Calculated properties

PBEsol gives Hf₄CN₃ [Cmmm] (constrained to the Ti₄CN₃ lattice) a density of states within about 0.2 eV of the Fermi level of 0.206 states/eV per atom.
GFN1-xTB (tight binding) gives GaAl₄As₅ [Cm] (ε = -3% along [001], all other strain components zero) an energy relative to the unstrained cell of 7.475 meV/atom and a uniaxial stress, positive in tension of -3.667 GPa.
MACE-MPA-0 (machine-learned potential) gives Ga3AlN3As [P3m1] a formation energy of -0.51 eV per atom.
PBEsol gives Ca₂InSbO₆ [P4/mmm] a density of 5.165 g/cm³, a mean distance to the nearest neighbour of 2.120 Å, a lattice constant a of 4.035 Å, a lattice constant c of 8.150 Å and a mean distance from the Ca site to its 12 nearest neighbours of 2.876 Å.
PBE gives a nanosheet of CuTe (ε_biax = +3% in plane) a mean distance to the nearest neighbour of 2.636 Å, a height between the outermost atoms of 3.724 Å, a shortest distance from Te to its first shell of neighbours of 2.636 Å and a longest distance from Te to its first shell of neighbours of 2.696 Å.
PBEsol predicts that LuLiH₂F₂ [R3m] (under 8 GPa) has a volume of 10.1 Å³ per atom.
PET-OMat-S (machine-learned potential) gives CaSrTi2O6 [Amm2] (-3% biaxial strain in the (001) plane, other dimensions held) an energy relative to the unstrained cell of 27.82 meV/atom and a mean in-plane stress, positive in tension of -13.15 GPa.
PBEsol gives Al₄HfTiO₁₀ [Amm2] (+2.4% (001) biaxial strain) a volume of 10.9 Å³ per atom.
PBE predicts that Dy₃Ni₆Ga₂ [Im3̄m] has a lattice constant a of 8.874 Å. When it is measured, a = 8.862 Å (Ce3Ni6Si2 type).
r2SCAN gives LaGa₂ [P6/mmm] a volume of 24.0 Å³ per atom. In the lab, LaGa2 (P6/mmm) shows a volume of 23.71 Å³/atom (diffraction).
PBE gives La₄BiSb [Fmm2] a density of states within about 0.4 eV of the Fermi level of 1.199 states/eV per atom.
rVV10 predicts that Sr2HfNbO6 [P4/mmm] has a density of states within about 0.2 eV of the Fermi level of 0.253 states/eV per atom.
PBE+D3(BJ) gives MoWP2I2 [P-6m2] a lattice constant a of 3.362 Å, a lattice constant c of 12.22 Å, a density of 8.268 g/cm³, a mean distance to the nearest neighbour of 2.616 Å, a shortest distance from W to its first shell of neighbours of 2.441 Å and a longest distance from W to its first shell of neighbours of 2.441 Å.
WC predicts that Ta₄Nb₄SiCN₄ [C222] has a density of states within about 0.4 eV of the Fermi level of 0.426 states/eV per atom.
PBE predicts that LaYO₃ [P3m1] has a lattice constant a of 3.816 Å, a lattice constant c of 6.054 Å, a density of 6.000 g/cm³, a mean distance to the nearest neighbour of 2.334 Å, a shortest distance from Y to its first shell of neighbours of 2.231 Å and a longest distance from Y to its first shell of neighbours of 2.245 Å.
r2SCAN+rVV10 gives W₂S₃Se [P3̄m1] (+2.4% (0001) biaxial strain) a lowest optical phonon at the zone centre (negative if imaginary) of 15.97 cm⁻¹.
GFN1-xTB (tight binding) predicts that rutile (TiO₂) (-3% (100) biaxial strain) has a computed smallest direct gap of 1.473 eV. When unstrained TiO2 (rutile, P42/mnm) is measured, the smallest direct gap is 3.2 eV.
PET-OMAD-S (machine-learned potential) gives CdF₂ [P4₂/mnm] (remark: without LO-TO splitting) a highest zone-center phonon frequency of 449 cm⁻¹. When CdF2 (Fm-3m) is measured, the highest zone-centre phonon is 315 cm⁻¹ (300 K, Raman scattering).
PBEsol predicts that AlBN₂ [P3m1] (remark: doubtful) has a density of states within about 0.4 eV of the Fermi level of 0.241 states/eV per atom.
PBE gives LaInSc₂O₆ [R32] a computed smallest direct gap of 2.312 eV.
LAK predicts that ZrTi₂N₃ [Immm] has a density of states within about 0.2 eV of the Fermi level of 0.394 states/eV per atom.
r2SCAN predicts that MoW [P3m1] has a density of states within about 0.2 eV of the Fermi level of 0.715 states/eV per atom.
MACE-MPA-0 (machine-learned potential) predicts that GaAlPSb [R3m] has a formation energy of -0.29 eV per atom.
PBEsol predicts that Hf₆WGa₂ [P6̄2m] has a volume of 19.6 Å³ per atom.